rigid-ion Morse (force field) gives ZrGeO4 in P21/m (remark: doubtful: it relaxed to a cell whose proportions differ from the given one's by over 8%) a cell volume per atom of 12.0 Å^3/atom. In experiments on ZrGeO4 (I41/a), the volume is 10.41 Å³/atom (diffraction). GGA-PBEsol predicts that Ga₂B₂N₃P in P3m1 has a cell volume per atom of 10.1 Å^3/atom. RPBE gives RuNiCuAl in P4mm (-2% uniaxial strain along [001]) a cell volume per atom of 12.8 Å^3/atom. GGA-PBE gives ZnSiO3 in R32 (+1.2% uniaxial strain along [0001]) a cell volume per atom of 9.3 Å^3/atom. In the lab, unstrained ZnSiO3 (C2/c) shows a volume of 11.05 Å³/atom (diffraction). GGA-PBE predicts that SnSi₃ in Fmm2 has a cell volume per atom of 25.2 Å^3/atom. GGA-PBE predicts that TiIrO₄ in P2₁/c (-1% uniaxial strain along [001]) has a cell volume per atom of 10.8 Å^3/atom. GGA-PBEsol predicts that Si₇C₄Ge₃ in R3m (at 3 GPa) has a cell volume per atom of 13.6 Å^3/atom. GGA-PBE gives TiNbMo₂ in Imm2 (-0.75% biaxial strain in the (001) plane) a cell volume per atom of 16.3 Å^3/atom. PBE+U gives Na₄Fe₃NiO₈ in R3̄m a cell volume per atom of 10.9 Å^3/atom. RPBE gives MoCo in P4/mmm a cell volume per atom of 13.6 Å^3/atom. MACE-MPA-0 (machine-learned potential) gives nickel oxide in Fm3̄m (-2% biaxial strain in the (110) plane) a cell volume per atom of 9.3 Å^3/atom. When unstrained NiO (Fm-3m) is measured, the volume is 9.12 Å³/atom (diffraction). GGA-PBE predicts that SrCa in P4/mmm has a cell volume per atom of 48.3 Å^3/atom.